Computed values

ScPtZn2 [Fm-3m], (221) surface; DFT (r2SCAN); vacuum work function: 3.96 eV
MoOBr2 [P4_2/mcm]; r2SCAN+U+rVV10; maximum on-site magnetic moment: 1.50 μ_B; net magnetization: 0.00 T; energetic preference for ferromagnetism over the lowest-lying alternative ordering: -2 meV per magnetic atom
Pd2Te [Ama2]; r2SCAN+rVV10; atomic volume: 19.6 Å^3/atom
ZnGe2MoO8 [P2]; derived from AFQMC on cohesion (with the RPA's size correction); correlation part of the cohesive energy: 2.54 eV atom⁻¹
Nb6Mn6Zn2GeSi3 [P-6]; DFT (r2SCAN); atomic volume: 15.1 Å^3/atom
Sc2Te3 [R-3m]; r2SCAN+rVV10; net spin moment: 0.00 μB per atom
Co8Ir2Pd9Sn [P4/mmm], double counting: fixed, bands: r2scan, kelvin: 600; r2SCAN+DMFT at 600 K with a fixed double counting, paramagnetic; gap in the paramagnetic DMFT spectral function: 0.0 eV; largest screened local moment along one axis from paramagnetic DMFT: 1.31 μ_B; maximum root-mean-square z component of the instantaneous local moment in DMFT: 1.77 μ_B
Li2GeO3 [Cmc2_1]; r2SCANh; atomic volume: 10.5 Å^3/atom [experiment: volume = 10.66 Å³/atom (diffraction)]
Bi2O3 [P3], spin polarization neglected; DFT (r2SCAN); mass per unit volume: 7.65 g/cm^3; cohesive energy: 3.59 eV atom⁻¹ [experiment: Bi2O3 (P21/c): cohesive energy = 3.61 eV per atom (heats of formation); Bi2O3 (α (bismite), P21/c): density = 9.371 g/cm³ (298 K, X-ray density)]
Fe2CoNi [Fm-3m]; DFT (r2SCAN); modulus of elasticity in shear: 48 GPa; modulus of elasticity: 132 GPa
Sc2S5 [Imm2]; r2SCAN+rVV10; ΔE_f: -1.43 eV atom⁻¹
LaBeSi2 [P-3m1]; DFT (r2SCAN); ΔE_f: -0.36 eV atom⁻¹